We ran r2SCAN on the (100) tetragonal Hg3BeTe4 surface (#121) (15.7 Å thick film) (remark: doubtful: the cells may differ in a second way, such as a distortion that only some of them made, so their differences needn't come from the stated change) and found that its E_vac − E_VBM is 5.24 eV.

Measurements on GeS (orthorhombic layered, Pnma) find an ionisation energy of 5.74 eV (XPS). We ran rVV10 on an atomically thin sheet of trigonal germanium(II) sulfide (#156) (layer count 3) (remark: doubtful) and found that its E_vac − E_VBM is 6.28 eV.

We ran HSE06@PBE on the (001) surface of MgHf2O5 (Cmcm) (10.4 Å film) and found that its E_vac − E_VBM is 6.65 eV.

When the (10-10) surface of KLi2AsBr6 (R-3) (7.7 Å film) is calculated with r2SCAN, the E_vac − E_VBM is 6.65 eV.

We ran HSE12s on the (100) tetragonal Cd3Mg2S5 surface (#119) (4.1 Å thick film) and found that its E_vac − E_VBM is 6.85 eV.

We ran PBEsol+D3(BJ) on the (100) triclinic KHSe3 surface (#2) (6.3 Å thick film) and found that its E_vac − E_VBM is 4.42 eV.

We ran r2SCAN on the (010) monoclinic Ag2SiTe3 surface (#9) (13.3 Å thick film) and found that its E_vac − E_VBM is 5.45 eV.

When the (100) surface of BaGaSbF (P4/nmm) (9.6 Å film) is calculated with optB88-vdW, the E_vac − E_VBM is 3.61 eV.

We ran r²SCAN+D3(BJ) on an atomically thin sheet of monoclinic Zr3S3Se2Te (#8) (layer count 2) (remark: doubtful) and found that its E_vac − E_VBM is 5.38 eV.

When an atomically thin sheet of monoclinic SbS2 (#12) (layer count 4) is calculated with HSEsol, the E_vac − E_VBM is 5.16 eV.

We ran HISS+SOC on the (100) tetragonal TlCs2Cl5 surface (#107) (11.6 Å thick film) and found that its E_vac − E_VBM is 8.39 eV.

When the (100) orthorhombic ZnCdO2 surface (#33) (5.9 Å thick film) is calculated with optPBE-vdW, the E_vac − E_VBM is 5.71 eV.